1. InGa7Se7S in P3m1, +2.25% shear strain between [1-100] and [0001]: PBE+D3(BJ) mh* (harmonic average over directions) 0.235 mₑ, E_strained − E_unstrained 0.350 meV/atom, shear stress component 0.205 GPa
2. HgTm in Pm-3m: PBE net magnetic moment μ 0.65 Bohr magnetons per atom
3. TaSi3C2Ge2 in P3m1: SCAN theoretical band gap Eg 0.00 eV
4. Sr2NbSnO6 in P4/mmm, at 6 GPa: PBEsol DOS within ~0.2 eV of EF 0.393 states/eV per atom
5. TiHf3N4 in Pm-3m, +2.4% uniaxial deformation along [111], cell otherwise fixed: r2SCAN DOS within ~0.2 eV of EF 0.366 states/eV per atom
6. GaInO3 in R32, (10-10)-plane biaxial strain: +1.5%: PET-OMAD-S (machine-learned potential) E_strained − E_unstrained 4.257 meV/atom, mean in-plane stress (negative in compression) 4.008 GPa
7. Ga4Mn in Im-3m, (001)-plane biaxial strain: +3.6%: RPBE DOS within ~0.4 eV of EF 0.346 states/eV per atom, largest local magnetic moment (spin contribution) 1.432 Bohr magnetons [lab value: unstrained Ga4Mn (cubic PtHg4 type, Im-3m): ordered moment 0.8 μB (for Mn, 1.5 K, neutron powder diffraction)]
8. Ga2PAs in P3m1, at the lattice parameters of In2PAs: PET-OMAD-S (machine-learned potential) K0 23 GPa
9. TiTaSi4 in P21/m, +0.5% biaxial strain in the (001) plane: LDA DOS within ~0.4 eV of EF 0.405 states/eV per atom, E_strained − E_unstrained 0.600 meV/atom, mean in-plane stress (negative in compression) 1.452 GPa
10. Ti2ZrHfO8 in Pm, ε_biax = +1.6% in the (001) plane, all other strains zero: PBEsol theoretical band gap Eg 3.17 eV
11. HfSi3O8 in C2, -0.8% uniaxial deformation along [001]: PBE (remark: doubtful) mh* (harmonic average over directions) 2.286 mₑ
12. LiCaTiH6 in F-43m: PBE net magnetic moment μ 0.11 Bohr magnetons per atom
13. Co6Nb7 in R-3m: r2SCAN DOS within ~0.4 eV of EF 1.026 states/eV per atom
14. Hf2ZrS6 in C2/m: PET-OMat-S+D3(BJ) (machine-learned potential) (remark: without LO-TO splitting) maximum zone-center phonon frequency (no LO-TO splitting) 336 cm⁻¹
15. YScN2 in P4/mmm, -4.5% uniaxial strain along [100], other dimensions held: HSE06 (remark: doubtful: the step to a band edge, which was taken from another method's bands, may not hold here) theoretical smallest direct gap 0.738 eV
16. TaBaSbO6 in F-43m, at the lattice parameters of SrTaSbO6: PBEsol average distance from each atom to its closest neighbor 2.058 Å, average distance from the Ba site to its 12 nearest neighbors 2.785 Å
17. vanadium(IV) oxide in I4/m, under an applied pressure of 5 GPa: PBEsol net magnetic moment μ 0.33 Bohr magnetons per atom
18. Ag2PdSn in P3m1: PET-OMat-S (machine-learned potential) frequency of the lowest Γ-point optical mode (negative values denote imaginary frequencies) 48.49 cm⁻¹
19. Hf3Zr3TiN7 in I4mm, -1.2% biaxial strain in the (100) plane: PBE DOS within ~0.4 eV of EF 0.342 states/eV per atom, E_strained − E_unstrained 5.780 meV/atom, mean in-plane stress (negative in compression) -6.584 GPa
20. NbFeCaBaO6 in F-43m: PBE (remark: not the ground state) crystal density 5.371 g/cm3, average distance from each atom to its closest neighbor 2.168 Å, a 8.052 Å, average distance from the Ba site to its 12 nearest neighbors 2.847 Å
21. TiHfSi4 in Amm2, +2.4% uniaxial deformation along [100], cell otherwise fixed: PBEsol average distance from each atom to its closest neighbor 2.550 Å, shortest center-to-vertex distance in the Si coordination polyhedron 2.427 Å, maximum first-shell Si–neighbour separation r_max 2.782 Å
22. SrBi2SnO6 in R32: PBE formation energy from the elements -1.48 eV atom⁻¹
23. VGe2Bi in R3m: r²SCAN+rVV10 net magnetic moment μ 0.44 Bohr magnetons per atom
24. bismuth sulphide, sheet, at the lattice parameters of Bi2Se3: HSE06@PBE EA 5.51 eV